Crystal; Space group; System; Theory; Remark; Result; experiment
Nb3TiMo4; P4/mmm; -; optB86b-vdW; -; density of states within about 0.2 eV of the Fermi energy 0.933 states/eV per atom; -
SbTe₅; P2/m; (001) plane strained biaxially by +2%; DFT-PBEsol; -; "density of states within about 0.2 eV of the Fermi energy 0.514 states/eV per atom; energy difference ΔE with respect to the unstrained lattice 2.748 meV per atom; mean in-plane normal stress in the tension-positive convention 0.718 GPa"; -
AuIr₃; Cmmm; -; DFT-PBEsol; -; "density of states within about 0.2 eV of the Fermi energy 1.421 states/eV per atom; average Fermi velocity 3.522 10⁵ m/s; isotropically averaged Drude plasma energy 7.087 eV; directionally averaged resistivity–mean free path product 4.838 10⁻¹⁶ Ω m²"; -
Cd₃Si₂Sn₂Sr₂Zn; C2; -; DFT-HSE06; -; density of states within about 0.2 eV of the Fermi energy 0.201 states/eV per atom; -
C₃TaTi₂; Immm; -; DFT (LDA); -; density of states within about 0.2 eV of the Fermi energy 0.273 states/eV per atom; -
Ag₅MgSr; I4̄m2; under uniaxial strain of +1.5% in the [001] direction; mBEEF; -; density of states within about 0.2 eV of the Fermi energy 0.369 states/eV per atom; -
GeIr₃Pd₃Si₂; P6̄; -; DFT-r2SCAN; -; density of states within about 0.2 eV of the Fermi energy 0.615 states/eV per atom; -
MgSc₄Zn₃; R3̄m; fixed Sc₄Zn₃Al cell; DFT-HSE06; -; density of states within about 0.2 eV of the Fermi energy 0.523 states/eV per atom; -
C₄SiTaV₂; P3m1; at 4.5 GPa; v2-sregTM; -; density of states within about 0.2 eV of the Fermi energy 0.422 states/eV per atom; -
Zr4TiZn; P4/mmm; -; DFT-PBEsol; -; "density of states within about 0.2 eV of the Fermi energy 1.176 states/eV per atom; Voigt–Reuss–Hill shear modulus 33.29 GPa; Young's modulus E in the Hill approximation 90.12 GPa; elastic tensor component C11 146.7 GPa; elastic tensor component C12 63.01 GPa; elastic tensor component C13 93.79 GPa"; -
In₂NiPdZn₂Zr₂; P4̄m2; -; r2SCAN+rVV10; -; density of states within about 0.2 eV of the Fermi energy 0.352 states/eV per atom; -
Cd2OTe; I-42d; +3% biaxial strain in the (001) plane, other dimensions held; DFT-r2SCAN; -; "density of states within about 0.2 eV of the Fermi energy 0.137 states/eV per atom; energy difference ΔE with respect to the unstrained lattice 16.87 meV per atom; mean in-plane normal stress in the tension-positive convention 3.553 GPa"; -
BaCa₄Cd; P4/mmm; +3% equibiaxial strain in (001), other strain components zero; DFT (LDA); -; density of states within about 0.2 eV of the Fermi energy 1.218 states/eV per atom; -
AgCu; P4/nmm; -; DFT-HSE06; -; "density of states within about 0.2 eV of the Fermi energy 0.229 states/eV per atom; average Fermi velocity 11.89 10⁵ m/s"; -
BiTe₄Tl₃; I4/mmm; -; mBEEF; -; density of states within about 0.2 eV of the Fermi energy 0.458 states/eV per atom; -
AuNiTa₂; P4mm; -; DFT-r2SCAN; -; "density of states within about 0.2 eV of the Fermi energy 0.590 states/eV per atom; average Fermi velocity 3.039 10⁵ m/s; isotropically averaged Drude plasma energy 3.454 eV; ω_p (basal plane) 3.935 eV; ω_p ∥ c 2.196 eV; directionally averaged resistivity–mean free path product 16.09 10⁻¹⁶ Ω m²"; -
CuPd₂Sc; P4/mmm; -; DFT-PBEsol; -; "density of states within about 0.2 eV of the Fermi energy 0.376 states/eV per atom; average Fermi velocity 2.553 10⁵ m/s; Voigt–Reuss–Hill shear modulus 63.96 GPa; Young's modulus E in the Hill approximation 169.0 GPa; elastic tensor component C11 223.1 GPa; elastic tensor component C12 125.2 GPa"; -
Cr3Si; Pm-3n; -1.2% biaxial strain in the (110) plane; DFT-PBEsol; -; "density of states within about 0.2 eV of the Fermi energy 0.651 states/eV per atom; energy difference ΔE with respect to the unstrained lattice 5.484 meV per atom; mean in-plane normal stress in the tension-positive convention -6.764 GPa"; -
Cu2Sb-type MnAlGe; P4/nmm; +2% biaxial strain in the (110) plane; DFT (LDA); -; "density of states within about 0.2 eV of the Fermi energy 0.517 states/eV per atom; spin polarization ratio near the Fermi energy -7.48 %; maximum spin magnetic moment on a single atom 2.215 Bohr magnetons; energy difference ΔE with respect to the unstrained lattice 9.103 meV per atom; mean in-plane normal stress in the tension-positive convention 5.457 GPa"; unstrained MnAlGe (Cu2Sb type, P4/nmm): ordered moment = 1.7 μB (for Mn, M(I) site)
HfTiNi2Ge4; P4mm; -; r2SCAN+rVV10; doubtful: the cells may be in different spin or electronic states, so their differences needn't come from the stated change; density of states within about 0.2 eV of the Fermi energy 0.659 states/eV per atom; -
GaPdSc; Cmcm; -; HSE12; -; density of states within about 0.2 eV of the Fermi energy 0.230 states/eV per atom; -
Ga₄SrZn; P6/mmm; -; AM05; -; density of states within about 0.2 eV of the Fermi energy 0.418 states/eV per atom; -
Nb₂Si₂Ti; P4/mbm; -; DFT-HSE06; -; density of states within about 0.2 eV of the Fermi energy 0.194 states/eV per atom; -
AuCu₂Hf₃; P4/mmm; -; DFT-HSE06; -; density of states within about 0.2 eV of the Fermi energy 0.766 states/eV per atom; -
MoSi₂Ta₃; Fmm2; -; DFT-PBEsol; -; "density of states within about 0.2 eV of the Fermi energy 0.789 states/eV per atom; Voigt–Reuss–Hill shear modulus 113.3 GPa; Young's modulus E in the Hill approximation 292.4 GPa; isotropically averaged Drude plasma energy 3.876 eV; directionally averaged resistivity–mean free path product 11.80 10⁻¹⁶ Ω m²; ν_H 0.291"; -
C₃GeSi₄; P4̄3m; -; PBEsol+SOC; -; density of states within about 0.2 eV of the Fermi energy 0.131 states/eV per atom; -
CoPtSi₄; P4/mmm; at 6 GPa; DFT-HSE06; -; density of states within about 0.2 eV of the Fermi energy 0.200 states/eV per atom; -
VNi2Al3; P4/mmm; -; DFT-HSE06; -; density of states within about 0.2 eV of the Fermi energy 0.304 states/eV per atom; -
La₃OZn; Pm3̄m; -; vdW-DF2; doubtful; density of states within about 0.2 eV of the Fermi energy 0.738 states/eV per atom; -
PdPtYZr; F4̄3m; -; DFT-r2SCAN; -; "density of states within about 0.2 eV of the Fermi energy 0.765 states/eV per atom; average Fermi velocity 4.577 10⁵ m/s"; -
fct CoPt; -; under uniaxial strain of +2% in the [001] direction; optB88-vdW; -; "density of states within about 0.2 eV of the Fermi energy 1.119 states/eV per atom; average Fermi velocity 3.877 10⁵ m/s; spin polarization ratio near the Fermi energy -63.86 %; maximum spin magnetic moment on a single atom 1.848 Bohr magnetons; energy difference ΔE with respect to the unstrained lattice 3.458 meV per atom; tension-positive uniaxial stress 4.112 GPa"; CoPt (P4/mmm): ordered moment = 1.7 μB (for Co, on a powder)
Ir₃Mo₂PtW₂; Cmm2; -; optB88-vdW; -; density of states within about 0.2 eV of the Fermi energy 0.558 states/eV per atom; -